Computed values

When RuCoSr$_2$O$_6$ in No. 12 is calculated with r2SCAN, the formation energy is -2.1 eV per atom. When OsZrSi in No. 46 is calculated with PBE, the formation energy is -0.9 eV per atom. We ran r2SCANh on Co$_2$P$_3$O$_{10}$ in No. 11 and found that its formation energy is -2.1 eV per atom. We ran PBE on Sc$_3$YO$_5$ in No. 63 and found that its formation energy is -3.2 eV per atom. We ran r2SCAN on NbTiSrKO$_6$ in No. 160 and found that its formation energy is -3.1 eV per atom. When SrLaAlO4 in I4mm is calculated with r2SCAN, the formation energy is -3.5 eV per atom. We ran r2SCAN+rVV10 on K2MoBr6 in P4/mnc and found that its formation energy is -1.3 eV per atom. We ran HSEsol on La$_2$IBr$_2$ in No. 12 and found that its formation energy is -1.7 eV per atom. We ran r2SCAN+U on Cs2Co2O5 in Pmma and found that its formation energy is -1.2 eV per atom. We ran PBE on Ni$_2$Gd$_3$ in No. 62 and found that its formation energy is -0.3 eV per atom. We ran r2SCAN+rVV10 on SnCuNaTe$_2$ in No. 129 and found that its formation energy is -0.4 eV per atom. When FeIr in Pm-3m is calculated with r2SCAN, the formation energy is -0.2 eV per atom. When NpCs$_2$F$_6$ in No. 164 is calculated with r2SCAN, the formation energy is -3.6 eV per atom. We ran r2SCAN on Ga$_8$Pt$_3$U$_3$ in No. 71 and found that its formation energy is -0.6 eV per atom. When NaGaO2 in Pna21 is calculated with r2SCANh, the formation energy is -2.1 eV per atom. When Sb (antimony) in No. 220 is calculated with PBE, the formation energy is 0.2 eV per atom. As measured, Sb (amorphous, IV explosive) has a formation enthalpy of 2.54 kcal/mol (298 K). We ran r2SCAN+rVV10 on IrMgO$_3$ in No. 2 and found that its formation energy is -1.7 eV per atom. We ran r2SCAN+rVV10 on MoNTe in No. 129 and found that its formation energy is -0.2 eV per atom. We ran PBE on Cs3KPd in Pm-3m and found that its formation energy is 0.1 eV per atom. When FeSi-type AlPt is calculated with r2SCAN+rVV10, the formation energy is -1.1 eV per atom. Experimentally, it has a formation enthalpy of -199.9 kJ/mol, or -1.036 eV/atom (quoted from the de Boer and Pretorius compilations). When YLiSi$_2$O$_6$ in No. 15 is calculated with r2SCAN, the formation energy is -3.1 eV per atom. We ran r2SCAN on NiK$_3$SiO$_5$ in No. 2 and found that its formation energy is -2.0 eV per atom. We ran r2SCAN on Li$_2$TiO$_3$ (lithium metatitanate) in No. 129 and found that its formation energy is -2.8 eV per atom. When Li2TiO3 (C2/c) is measured, the formation enthalpy is -1670.7 kJ/mol (298.15 K). We ran PBE on Os$_7$U$_4$Ge$_6$ in No. 229 and found that its formation energy is -0.3 eV per atom. We ran r2SCAN+U on VF2 in Pa-3 and found that its formation energy is -3.0 eV per atom. We ran PBE on Pt$_3$LaB in No. 99 and found that its formation energy is -0.9 eV per atom. When GaMoB in No. 51 is calculated with r2SCAN, the formation energy is -0.2 eV per atom. We ran r2SCAN on MnCoBe4 in P63mc and found that its formation energy is -0.3 eV per atom. When CoTiNb2S6 in P6322 is calculated with r2SCAN, the formation energy is -1.2 eV per atom. When CdBa$_4$S$_5$ in No. 87 is calculated with r2SCAN, the formation energy is -2.0 eV per atom. We ran r2SCAN+rVV10 on CdBiO$_2$I in No. 12 and found that its formation energy is -1.2 eV per atom. We ran HSE06 on MgTiB$_2$O$_6$ in No. 148 and found that its formation energy is -2.8 eV per atom.